HfSSe [P3m1, trigonal], pressure: 1 GPa / HSE06+D3(BJ) / volume 21.9 Å³ per atom
HRhS<sub>2</sub> [Pmn2<sub>1</sub>, orthorhombic], biaxial ε<sub>∥</sub> = -2%, (010) plane / HSE06+D3 / maximum first-shell Rh–neighbour separation r<sub>max</sub> 2.360 Å / out-of-plane strain normal to (010) 2.416 %
Al<sub>4</sub>NAs<sub>3</sub> [Amm2, orthorhombic], +3% equibiaxial strain in (010), other strain components zero / GFN1-xTB (tight binding) (remark: doubtful: it relaxed to a cell whose proportions differ from the given one's by over 8%) / wavenumber of the lowest-lying optical phonon at the Brillouin zone centre (negative if imaginary) 39.49 cm^-1
silicon(IV) oxide [C222<sub>1</sub>, orthorhombic], uniaxial strain ε = +3% along [001] / r2SCAN / maximum first-shell O–neighbour separation r<sub>max</sub> 1.613 Å / mean ε<sub>trans</sub> 0.057 %
Ta-Cu-Ag-Al compound Ta<sub>2</sub>CuAgAl<sub>2</sub> [C2/m, monoclinic] / vdW-DF3-opt2 / calculated band gap 0.00 eV
Ba-Pt-Sn compound BaPtSn<sub>3</sub> [I4mm, tetragonal], with the lattice vectors of BaPtGe<sub>3</sub> / LAK / DOS near E<sub>F</sub> (about ±0.2 eV) 0.268 states/eV per atom
tantalum(II) oxide [P4/nmm, tetragonal] / MN12-SX / DOS near E<sub>F</sub> (about ±0.2 eV) 0.501 states/eV per atom / average Fermi velocity 5.170 10⁵ m/s
beryllium zinc boride BeZnB [F-43m, cubic] / PBEsol / electrical resistivity at 300 K 6.2 micro-ohm cm
L10 FeNi, uniaxial strain ε = +3% along [100] / r2SCAN / magnetization M 1.79 μB per atom; vs lab value: unstrained Fe0.5Ni0.5 (alloy, Fm-3m): saturation moment per atom 1.69 μB (experimental value quoted from Swartzendruber et al.)
thallium(I) orthovanadate [Imm2, orthorhombic], uniaxial strain ε = +0.75% along [100] / HSE06 / calculated band gap 3.37 eV
Pt-Cd-Ag compound PtCdAg<sub>2</sub> [P-6m2, hexagonal] / HSE06 / calculated band gap 0.00 eV
B<sub>2</sub>AsN [P-4m2, tetragonal], pressure: 2 GPa / PBEsol / calculated band gap 0.00 eV
zinc-blende SiGe, uniaxial strain ε = +1.5% along [110] / SevenNet-l3i5 (machine-learned potential) / wavenumber of the lowest-lying optical phonon at the Brillouin zone centre (negative if imaginary) 330.9 cm^-1
scandium indium nitride ScInN<sub>2</sub> [P4/nmm, tetragonal] / r2SCAN / θ<sub>D</sub> from elastic constants 637.8 K
tantalum vanadium carbide TaV<sub>2</sub>C<sub>3</sub> [P-6m2, hexagonal] / PBEsol / wavenumber of the lowest-lying optical phonon at the Brillouin zone centre (negative if imaginary) 56.07 cm^-1
Hf2V3Ni [R-3m], on the lattice of Ta2V3Ni / vdW-DF2 / calculated band gap 0.00 eV